Computed values

According to HSE06, CdPtSn2O6 (space group No. 65) has a theoretical smallest direct gap of 1.52 eV, a mass per unit volume of 8.51 g/cm^3 and a formation energy with respect to competing phases of 17 meV/atom.
According to r2SCANh, K2PtBi2 (space group No. 63) has a theoretical smallest direct gap of 0.45 eV and a mass per unit volume of 6.84 g/cm^3.
At the r2SCANh level, Lu2TiWO8 (space group No. 3) shows a theoretical smallest direct gap of 4.27 eV, a mass per unit volume of 8.58 g/cm^3 and a formation energy with respect to competing phases of -6 meV/atom.
Measurements on NaVO3 (C2/c) find a band gap of 3.1 eV (powder, 295 K, diffuse reflectance). According to r2SCAN+U, sodium trioxovanadate(V) (space group No. 63) has a theoretical smallest direct gap of 3.40 eV.
At the r2SCANh level, SrCa2MoO6 (space group No. 2) shows a theoretical smallest direct gap of 3.76 eV, a mass per unit volume of 4.14 g/cm^3 and a formation energy with respect to competing phases of 58 meV/atom.
At the r2SCAN+rVV10 level, CsHg2Br5 (space group No. 11) shows a theoretical smallest direct gap of 2.28 eV.
At the HSE06 level, K2LiVO4 (space group No. 82) shows a theoretical smallest direct gap of 5.65 eV.
At the r2SCAN+rVV10 level, lutetium oxyfluoride (space group No. 166) shows a theoretical smallest direct gap of 5.15 eV.
According to PBE+U, magnesium manganite (space group No. 141) has a theoretical smallest direct gap of 1.62 eV.
According to r2SCAN+U+rVV10, FeOsCl8 (space group No. 13) has a theoretical smallest direct gap of 0.97 eV.
According to r²SCAN, FeAlO2(OH)2 (space group No. 43) has a theoretical smallest direct gap of 1.60 eV.
According to HSE06, SiOBr2 (space group No. 82) has a theoretical smallest direct gap of 6.13 eV.